| crystal | space group | case | theory | remark | result | measured |
|---|---|---|---|---|---|---|
| CuB2O4 | I-42d | double counting: following, bands: r2scan, kelvin: 600 | r2SCAN+DMFT at 600 K, paramagnetic | - | max. long-lived local moment mz (DMFT, PM phase) 0.88 μB; largest single-axis instantaneous local moment from dynamical mean-field theory 0.94 μB | - |
| FePd6Au | P4/mmm, #123 | - | r²SCAN | - | shear modulus of elasticity 58 GPa; E 158 GPa | - |
| Cu2SiO4 | P4/nmm, #129 | - | r2SCAN+U | - | E_form -1.73 eV atom⁻¹ | - |
| Zn9Be2Mn2As2Te10 | P3m1, #156 | - | r2SCAN+rVV10 | - | largest local moment 4.08 μB; saturation magnetization 0.00 T; energy advantage of parallel spin alignment over the best alternative arrangement -282 meV per magnetic atom | - |
| Fe8Pd9Pt9 | P4/m, #83 | - | r²SCAN | - | density 14.05 g/cc; energy relative to the most stable decomposition products 7 meV per atom; cohesive energy per atom 5.06 eV atom⁻¹; density of states at the Fermi energy 0.62 per eV per atom | - |
| Ag4Se | Cmcm, #63 | - | r2SCAN+rVV10 | - | atomic volume 17.9 Å³/atom | - |
| LiMgHf2Ir2AlSn(0001) surface | R3m, #160 | - | r²SCAN | may be polar | surface energy γ 1.70 J/m² | - |
| Zr2SnS6 | P63/mmc, #194 | - | r2SCAN+rVV10 | - | calculated minimum direct band gap 1.16 eV | - |
| Co3Rh5 | P63/mmc, #194 | double counting: fixed, bands: r2scan, kelvin: 600 | r2SCAN+DMFT at 600 K with a fixed double counting, paramagnetic | - | charge gap of the paramagnetic DMFT solution 0.0 eV; max. long-lived local moment mz (DMFT, PM phase) 0.84 μB; largest single-axis instantaneous local moment from dynamical mean-field theory 1.67 μB | - |
| Co3Se4 (tricobalt tetraselenide) | Cmce, #64 | - | r²SCAN | - | atomic volume 16.5 Å³/atom | Co3Se4 (C2/m): volume = 16.40 Å³/atom (diffraction) |
| Sc2RhIr11Sn2B2 | Pmm2, #25 | - | HSE | - | calculated electronic band gap 0.00 eV | - |
| TiFeCoSi | F-43m, #216 | - | r²SCAN | - | atomic volume 11.6 Å³/atom | - |